Computed values

r²SCAN gives the (10-11) surface of AlNb2N3 (space group P63/mmc) a surface energy γ of 2.73 J/m².

r2SCAN+U gives AgV2O6 (space group No. 15) a shear modulus G of 21 GPa and a Young's modulus (Y) of 55 GPa.

r²SCAN predicts that SmFe2Si2 (space group No. 139) has a bulk modulus B of 125 GPa.

r2SCAN+rVV10 gives Ca2PbF6 (space group Pnma) a magnetic moment of 0.00 μB/atom.

the RPA on the rivals' mixture (on r2SCAN's orbitals) gives RbThS2 (space group No. 166) a RPA energy relative to competing phases of 65 meV atom⁻¹.

r²SCAN gives Ti4Al3Si (space group No. 51) a calculated energy gap of 0.00 eV.

r2SCAN+rVV10 gives KB2C4N (space group No. 2) a bulk modulus B of 92 GPa.

r²SCAN predicts that MgSiN2 (space group Pmc21) has a calculated energy gap of 3.89 eV. When MgSiN2 (wurtzite-type superstructure, orthorhombic, Pna21) is measured, the band gap is 5.6 eV (powder, X-ray absorption and emission spectroscopy).